Crystal, Symmetry, System, Functional, Remark, Result, observed
TaW₂Nb, "Pm, #6", -, DFT-PBEsol, -, bulk elastic modulus 256 GPa, -
Ag₂Sb, "C2/c, #15", -, SOGGA11, without LO-TO splitting, maximum zone-center phonon frequency (no LO-TO splitting) 120 1/cm, -
DyPtBi, F-43m, -, optB86b-vdW+U, -, density of states N(E) averaged over approximately E_F ± 0.4 eV 1.490 states/eV per atom; spin polarisation in the vicinity of the Fermi level -89.91 %; largest single-site spin moment (m_max) 4.826 Bohr magnetons, -
GaAl2P2Sb, I-4m2, -, DFT (r2SCAN), -, CBM effective mass 0.35 m_0, -
AgFeO₂, "I-42d, #122", -, DFT-PBEsol, -, net spin moment 0.00 μB/atom, -
wurtzite InP, -, sheared by +1.5% between the [11-20] and [0001] axes, PET-OMAD-S (machine-learned potential), without LO-TO splitting, maximum zone-center phonon frequency (no LO-TO splitting) 321 1/cm, "unstrained InP (zinc blende (B3), F-43m): highest zone-centre phonon 306.9 cm⁻¹ (confocal micro-Raman)"
HfRu2Si2, I4/mmm, -, RPA@r2SCAN, -, enthalpy of formation -0.66 eV atom⁻¹, -
LuNi₄In, "F-43m, #216", -, DFT (r2SCAN), without LO-TO splitting, maximum zone-center phonon frequency (no LO-TO splitting) 313 1/cm, -
CdRhPdZn, F-43m, -, hybrid DFT (HSE06), -, theoretical E_g 0.00 eV, -
Sr₂P₂O₇, "C2/m, #12", sheared by +1.12% between the [001] and [010] axes, DSH, -, theoretical direct band gap 9.559 eV, -
Ag3Al5, P4mm, -, DFT-PBEsol, -, density of states N(E) averaged over approximately E_F ± 0.2 eV 0.283 states/eV per atom, -
PbB₂SnO₆, "R-3, #148", "uniaxial ε_[0001] = +3%, ε_⊥ = 0", hybrid DFT (HSE06), -, theoretical direct band gap 5.559 eV, -
InSb, "Cmcm, #63", "biaxial ε_∥ = +3.6%, (010) plane", DFT (LDA), -, density of states N(E) averaged over approximately E_F ± 0.4 eV 0.457 states/eV per atom, -
BaSr3Cl8, Pm-3m, -, HSE06+BSE, -, refractive index at 589 nm including excitonic effects 1.867, -
Rb₂LiRhF₆, "Fm-3m, #225", -, PET-OMat-S+D3(BJ) (machine-learned potential), -, min. optical phonon freq. at Γ (imag. as negative) 98.60 1/cm, -
Ti4Zn, I4/mmm, -, DFT-PBEsol, -, bulk elastic modulus 116 GPa, -
HfSi₂GeO₈, "Cmm2, #35", P = 4.5 GPa, DFT (r2SCAN), -, longest Si–neighbour distance in the first coordination sphere 1.887 Å; ΔV/V -1.661 %, -
CsCl-type CoSi, Pm-3m, +0.5% uniaxial strain along [001], DFT-PBEsol, -, min. optical phonon freq. at Γ (imag. as negative) 282.3 1/cm, -
Y₂CoGa₃, "Cm, #8", -, PET-OMat-S (machine-learned potential), without LO-TO splitting, maximum zone-center phonon frequency (no LO-TO splitting) 217 1/cm, -
Ta₄Au, "I4/m, #87", "biaxial ε_∥ = +2%, (110) plane", vdW-DF3-opt2, -, mean atomic volume 18.0 Å3/atom, -
TaNb₂HfN₄, "Pmm2, #25", constrained to the TaNb₂VN₄ lattice, DFT-PBEsol, -, theoretical E_g 0.00 eV, -
Ga4Se7S, P1, -, DFT-PBEsol, -, CBM effective mass 0.18 m_0, -
GeSiC₂, "R3m, #160", P = 5 GPa, DFT (r2SCAN), -, cell parameter a 3.127 Å; cell parameter along the c axis 16.04 Å; volumetric mass density 4.577 g/cm³; average nearest-neighbor distance ⟨d_NN⟩ 1.761 Å; shortest Si–neighbor distance in the first coordination shell 1.912 Å; longest Si–neighbour distance in the first coordination sphere 1.912 Å, -
MgGeN₂, "I-42d, #122", P = 6 GPa, DFT-PBEsol, -, mean atomic volume 11.3 Å3/atom, -